Calculated properties

At the r²SCAN level, D022 VPt3 in I4/mmm shows a volume of 14.7 Å3/atom. As measured, it has a volume of 14.58 Å³/atom (diffraction).